DFT results

We ran r²SCAN on titanium(IV) oxide (TiO2) [Pnma] and found that its static εr is 12.6. Measurements on TiO2 (tetragonal) find a static permittivity of 100 (at 1 MHz).
We ran PBE on trigonal GST147 (remark: doubtful: it includes the strain energy of another functional's geometry) and found that its ΔHf is -0.12 eV/atom. Experimentally, it has a formation enthalpy of -135.32 kJ/mol (layered tetradymite-like, 298 K, silver-saturated, extrapolated from 455-505 K, EMF of galvanic cells).
When Hf4ZrS2Se8 [P3m1] is calculated with PBE+D3(BJ), the ΔHf is -1.40 eV/atom.
We ran LDA on InBi [P4/nmm] (+1% biaxial strain in the (001) plane) and found that its average DOS within approximately ±0.2 eV of the Fermi level is 0.297 states/eV per atom.
When TaNbO5 [P21/m] is calculated with GLLB-SC, the calculated Eg is 4.01 eV.
When Pb4Se3Te [C2/m] (+1.5% biaxial strain in the (100) plane) is calculated with PBEsol0, the calculated smallest direct gap is 1.338 eV.
When Hf2Ta3WC6 [C2] (+2% uniaxial strain along [100]) is calculated with PBE, the d_max from C to its first coordination shell is 2.293 Å and the ⟨ε⊥⟩ is -0.467 %.
We ran GW (G₀W₀@PBEsol) on ideal β-cristobalite germanium(IV) oxide and found that its calculated Eg is 6.48 eV. Measurements on GeO2 (rutile, P42/mnm) find a band gap of 4.68 eV (10 K, optical absorption).
When HgZnSTe [R3m] is calculated with MS2, the calculated Eg is 0.00 eV.
We ran Stillinger-Weber (force field) on HgZnSe2 [P3m1] (P3m1 order with 12% unlike pairs) and found that its energy per atom referenced to the P3m1-ordered phase with 25% unlike pairs is -0.007 meV per atom.
When Sn2HfTiO6 [I4mm] is calculated with PBEsol (remark: without LO-TO splitting), the highest Γ-point phonon frequency is 812 cm⁻¹.
We ran PBE on CsLiClBr [R3m] (at 1.5 GPa) (remark: doubtful) and found that its directionally averaged hole effective mass (harmonic mean) is 1.305 m₀.
When CdBr2 [P63mc] is calculated with PBE+D3(BJ), the average volume per atom is 29.0 A^3/atom.
When Pb2SSe [Pmmn] is calculated with PBEsol, the average volume per atom is 27.0 A^3/atom.
We ran r²SCAN on Nb3Ru2Al7 [Fmmm] (-1.5% biaxial strain in the (100) plane) and found that its average volume per atom is 15.1 A^3/atom.
We ran GFN1-xTB (tight binding) on SnSi3 [P3m1] (on the lattice of GeSi3) and found that its min. optical phonon freq. at Γ (imag. as negative) is 17.43 cm⁻¹.
When SrZnF4 [Cmc2_1] is calculated with PBEsol (remark: doubtful), the directionally averaged hole effective mass (harmonic mean) is 2.369 m₀.
When GaScO3 [R3c] (+1.6% uniaxial strain along [11-20], other dimensions held) is calculated with PBE, the me* is 0.46 m₀.
We ran r2SCAN+D3(BJ) on BiSb7 [R3m] and found that its K0 is 39 GPa.
We ran r2SCAN+D3(BJ) on ScIn2GaO6 [R3] (-1.2% biaxial strain in the (0001) plane) and found that its average volume per atom is 11.4 A^3/atom.
When GeZrO3 [Pm-3m] (on the lattice of SnZrO3) is calculated with PBEsol, the ν_VRH is 0.308, the polycrystalline P-wave velocity is 6.888 km/s, the polycrystalline transverse sound velocity is 3.628 km/s and the θD from elastic constants is 501.2 K.
We ran r²SCAN on Ta2O5 [Cmmm] and found that its directionally averaged hole effective mass (harmonic mean) is 2.128 m₀.
When C54 titanium disilicide [Fddd] (-3% uniaxial strain along [001], other dimensions held) is calculated with PBE, the average DOS within approximately ±0.2 eV of the Fermi level is 0.348 states/eV per atom, the E(ε) − E(0) is 17.99 meV per atom and the σ (uniaxial, tension positive) is -13.87 GPa.
When Mo3WS8 [Imm2] (+1.5% uniaxial strain along [001], other dimensions held) is calculated with PBE (remark: doubtful), the me* is 0.62 m₀.